{"compound": "IrCuAl2", "space_group": "Cmme", "method": "WC", "mean density of states in a window of roughly ±0.2 eV centred on E_F [states/eV per atom]": 0.084}
{"compound": "phi-AgIn2", "system": "under an applied pressure of 0.5 GPa", "method": "HSE06", "computed VBM–CBM gap [eV]": 0.00, "experiment": "AgIn2 (C16, I4/mcm) at ambient pressure: band gap 0 eV (a metal, no gap)"}
{"compound": "In5GaP6", "space_group": "P3m1", "method": "GFN1-xTB (tight binding)", "frequency of the lowest Γ-point optical mode (negative values denote imaginary frequencies) [1/cm]": 31.33}
{"compound": "NbAuAl", "space_group": "P-6m2", "system": "keeping the HfAuAl lattice", "method": "MACE-MPA-0 (machine-learned potential)", "remark": "without LO-TO splitting", "maximum zone-center phonon frequency (no LO-TO splitting) [1/cm]": 275}
{"compound": "KTl2InF4", "space_group": "Pm", "method": "PBEsol", "frequency of the lowest Γ-point optical mode (negative values denote imaginary frequencies) [1/cm]": -90.75, "relative permittivity ε_r (electronic contribution, averaged over directions)": 4.360, "long-wavelength refractive index n_∞ averaged over polarisation directions": 2.088}
{"compound": "Mg2Cd2Zn2Te5Se", "space_group": "C2", "method": "PBEsol", "bulk modulus [GPa]": 44}
{"compound": "Zn2AlBiO6", "space_group": "R3", "method": "r2SCAN", "remark": "without LO-TO splitting", "maximum zone-center phonon frequency (no LO-TO splitting) [1/cm]": 625}
{"compound": "BaSrTe2", "space_group": "R3m", "system": "on the lattice of BaCaTe2", "method": "RS-DDH", "computed smallest direct gap [eV]": 3.027}
{"compound": "Mg2Pb3S3Se2", "space_group": "R-3m", "system": "-1% biaxial strain in the (10-10) plane", "method": "HSE06", "lattice constant a [Å]": 4.072, "lattice parameter c [Å]": 50.14, "mass per unit volume [g cm⁻³]": 6.457, "average nearest-neighbour interatomic distance [Å]": 2.799, "shortest S–neighbor distance in the first coordination shell [Å]": 2.685, "longest S bond length in the first coordination shell [Å]": 2.972}
{"compound": "Ca6Al2N", "space_group": "C2/m", "method": "PBEsol", "average N-site bond length (6 nearest neighbors) [Å]": 2.355}
{"compound": "NbVB8", "space_group": "C2/m", "system": "under an applied pressure of 3 GPa", "method": "CHGNet 0.3.0 (machine-learned potential)", "V/N [Å³ per atom]": 8.2}
{"compound": "scheelite-type calcium molybdate", "system": "uniaxial strain ∥ [110]: -1.5%", "method": "PET-OMAD-S (machine-learned potential)", "V/N [Å³ per atom]": 12.7, "experiment": "unstrained CaMoO4 (I41/a): volume 12.98 Å³/atom (diffraction)"}
{"compound": "MgCu", "space_group": "Cmcm", "method": "LDA", "ΔH_f [eV atom⁻¹]": -0.05}
{"compound": "Sc4SiSe3", "space_group": "I4/mmm", "system": "uniaxial strain ∥ [100]: +1%", "method": "PET-OMAD-S (machine-learned potential)", "frequency of the lowest Γ-point optical mode (negative values denote imaginary frequencies) [1/cm]": 89.82}
{"compound": "CaMo2O5", "space_group": "P21/m", "system": "(100) in-plane biaxial strain of +3%", "method": "r2SCAN", "mean density of states in a window of roughly ±0.4 eV centred on E_F [states/eV per atom]": 0.441, "energy relative to the unstrained structure [meV/atom]": 16.84, "average in-plane stress (tensile positive) [GPa]": 6.357}
{"compound": "BeZn3S2Se2", "space_group": "Pm", "method": "HISS", "frequency of the lowest Γ-point optical mode (negative values denote imaginary frequencies) [1/cm]": 62.12}